| compound | symmetry | case | expt. | method | remark | result |
|---|---|---|---|---|---|---|
| GaNbCGe | R3m, No. 160 | - | - | DFT-PBE | - | density 5.901 g/cm³; mean distance to the nearest neighbour 2.162 Å; lattice constant a 3.361 Å; lattice constant c 21.34 Å; mean distance from the Nb site to its 3 nearest neighbours 2.089 Å |
| NaCuF₂ | P4/mmm, No. 123 | - | - | DFT-PBE | - | formation energy -1.7 eV/atom |
| SbNb2VO10 | Pm | - | - | DFT-PBEsol | doubtful: it includes the strain energy of another functional's geometry | formation energy -2.2 eV/atom |
| calcium-ferrite-type CaCo₂O₄ | - | [100] axis strained uniaxially by +1% | - | DFT-r2SCAN | - | volume 9 Å³/atom |
| CuAu-ordered InGaP₂ | P4̄m2, No. 115 | - | InGaP2 (alloy, F-43m): highest zone-centre phonon = 372 cm⁻¹ (infrared transmission) | GFN1-xTB (tight binding) | without LO-TO splitting | highest zone-center phonon frequency 334 cm-1 |
| alpha-quartz silica | - | - | static permittivity = 4.52 (quartz) | DFT-PBE | - | static dielectric constant 5 |
| Pd₆GeSi₂ | P6̄, No. 174 | -3% (0001) biaxial strain | - | DFT-PBEsol | doubtful: the k-mesh, or the interpolation on it, may be too coarse | density of states within about 0.2 eV of the Fermi level 0.228 states/eV per atom |
| Pt₃Zn₃Sn₂ | Pmm2, No. 25 | +2% biaxial strain in (010), no Poisson relaxation | - | DFT-PBEsol | doubtful | energy relative to the unstrained cell 11.03 meV/atom |
| CsFeS₂ | Immm, No. 71 | +3% biaxial strain in (001), no Poisson relaxation | - | DFT-PBEsol | - | largest spin moment on one atom 2.849 μB |
| Bi₂InSbS₆ | - | 2D slab | - | DFT-r2SCAN | doubtful | electron affinity 4.8 eV |
| Sn₆GePb₉ | R3m, No. 160 | - | - | r²SCAN+rVV10 | doubtful: it includes the strain energy of another functional's geometry | formation energy 0.2 eV/atom |
| ZrTi₇N₄ | Cm, No. 8 | -1% (001) biaxial strain | - | PET-OMat-S (machine-learned potential) | - | energy relative to the unstrained cell 1.300 meV/atom; mean in-plane stress, positive in tension -2.998 GPa |